Simulation summary

formula & symmetry & case & theory & calculated min. direct gap [eV] & experiment \\
\hline
trigonal YIn2ScN4 & P3m1 & (11-20) biaxial strain, ε = -3% & PBE & 0.800 & - \\
Ge2SSe & - & atomically thin sheet & HSE06@PBE & 1.891 & - \\
tetragonal CdLa2S4 & I-42d & - & HSE03 & 2.507 & CdLa2S4 (alloy, I-43d): band gap = 2.6 eV (300 K, optical) \\
CdTe & - & at 1 GPa & GLLB-SC & 1.539 & CdTe (sphalerite, F-43m) at ambient pressure: band gap = 1.5 eV (at Γ) \\
monoclinic PtTiS4 & P2/m & - & r²SCAN & 0.540 & - \\
cubic perovskite SnCaO3 & - & - & PBE & 2.329 & - \\
rhombohedral NbBiLi2O6 & R3 & constrained to the Li2TaNbO6 lattice & PBEsol0 & 3.789 & - \\
monoclinic Al2GaIn3N6 & Cm & - & PBEsol & 0.872 & - \\
cubic PtTiSi & F-43m & (001) biaxial strain, ε = -2.4% & PBE0 & 3.122 & - \\
orthorhombic Ba2SI2 & Ibam & -1.5% [010] uniaxial strain & PBE & 2.806 & - \\
hexagonal InTe & P63/mmc & (0001) biaxial strain, ε∥ = -3.6%, ε⊥ = 0 & HSE06@PBE & 1.461 & InTe (P63/mmc): band gap = 1.8 eV (film, 2 layers, scanning tunnelling spectroscopy) \\
monoclinic TiZrSe4 & P21/m & - & HSE06 & 0.946 & - \\
orthorhombic CdCsI2Br & Pmmm & - & PBEsol+D3 & 1.367 & - \\
cubic AlLaO3 & Pm-3m & (001) biaxial strain, ε = +1% & GW (G₀W₀@PBE) & 4.821 & unstrained AlLaO3 (perovskite, R-3c): band gap = 5.6 eV \\
hexagonal LiBr & P63mc & constrained to the LiCl lattice & PBE0@PBE & 7.431 & unstrained LiBr (NaCl structure, Fm-3m): band gap = 7.95 eV \\
trigonal Ga3InSe3S & P3m1 & - & HSE06@PBE & 1.415 & - \\